DFT results

Formula; Symmetry; Case; Theory; Remark; Result; observed
Ta3VO10; Pm; under 5 GPa pressure; r²SCAN; -; electron effective mass 2.23 electron masses; -
CuCd; Pm-3m; on the lattice of CuZn; optB88-vdW; -; "density of states within about 0.2 eV of the Fermi level 0.217 states/eV per atom; mean Fermi velocity 15.27 10⁵ m/s"; -
TiBr2; Fm-3m; -; r²SCAN; -; "shear modulus (Hill average) 18.18 GPa; Young's modulus (Hill average) 48.38 GPa; largest spin moment on one atom 1.484 μB; Poisson's ratio (Hill average) 0.331; longitudinal speed of sound in a polycrystal 3.947 km/s; transverse speed of sound in a polycrystal 1.985 km/s"; -
MoSe2; -; two-dimensional crystal; DFT-LDA; -; electron affinity 3.95 eV; -
Mo3Cr3Ge2; R32; -; r²SCAN; -; density of states within about 0.2 eV of the Fermi level 0.630 states/eV per atom; -
RbK2MnF7; P4/mbm; -; PBE+U; -; formation energy -2.91 eV per atom; -
GeSi2N4; I-42d; -; GGA-PBE; -; volume 10.3 Å³ per atom; -
In2GaSb3; C222_1; -; PBE+D3; -; energy relative to the I-4m2 order -6.599 meV/atom; -
ZnGaPS; R3m; biaxial ε_∥ = -1%, (0001) plane; DFT-LDA; -; calculated smallest direct gap 1.713 eV; -
ZrTiSe4; P-4m2; -; DFT-LDA; -; density of states within about 0.2 eV of the Fermi level 0.134 states/eV per atom; -
ZnNiPCl; I-4m2; at 6 GPa; GGA-PBE; -; "lattice constant a 4.540 Å; lattice constant c 12.41 Å; density 4.947 g/cm³; mean distance to the nearest neighbour 2.313 Å; shortest distance from Zn to its first shell of neighbours 2.293 Å; longest distance from Zn to its first shell of neighbours 2.697 Å"; -
CrMn2GaN; P4/mmm; -; DFT-LDA; -; magnetic moment 0.41 μB per atom; -
MgZnO2; P3m1; +3% biaxial strain in the (0001) plane, other dimensions held; HSE; doubtful: it includes the strain energy of another functional's geometry; energy relative to the unstrained cell 38.24 meV/atom; -
α-MgH2; -; -; DFT-LDA; -; "mean electronic relative permittivity 4.209; long-wavelength refractive index (mean over directions) 2.052; birefringence (extraordinary less ordinary index) 0.009"; refractive index = 1.95 (alpha, rutile type, at 589.3 nm, in the basal plane, optical measurement)
WGeSiO6; P2; [001] axis strained uniaxially by -1.5%; MACE-MPA-0 (machine-learned potential); -; volume 17.4 Å³ per atom; -
CaCdHg6S8; P-42m; under 2 GPa pressure; GGA-PBE; doubtful: the gap is so narrow that the bands may be inverted; hole mass (harmonic mean over directions) 0.151 m_e; -
HfCo2; Fd-3m; same cell size and shape as TiCo2; GGA-PBEsol; -; magnetic moment 0.00 μB per atom; -
Ga4As3P; P-43m; -; GGA-PBE; -; calculated smallest direct gap 0.470 eV; Ga4As3P (alloy, F-43m): band gap = 1.72 eV (film, photoluminescence)
GeBi4Te7; P-3m1; -; DFT-LDA; -; calculated band gap 0.40 eV; band gap = 0.21 eV (electrical resistivity)
BaCaW2O8; I-4; -; AM05; -; calculated band gap 4.29 eV; -
zinc-blende GaN; F-43m; +1% uniaxial strain along [111]; GFN1-xTB (tight binding); -; lowest optical phonon at the zone centre (negative if imaginary) 401.4 cm⁻¹; -
NaAuBr2; R-3m; -; PET-OMat-S (machine-learned potential); -; lowest optical phonon at the zone centre (negative if imaginary) -39.30 cm⁻¹; -
K2AgF4; C2/m; -; GGA-PBE; -; "lattice constant a 12.05 Å; lattice constant b 3.581 Å; lattice constant c 6.690 Å; density 3.480 g/cm³; mean distance to the nearest neighbour 2.341 Å; β of the conventional cell 120.0 °"; -
Mg2TlAlBr8; Cmmm; -; HSE06@PBE; -; calculated band gap 1.80 eV; -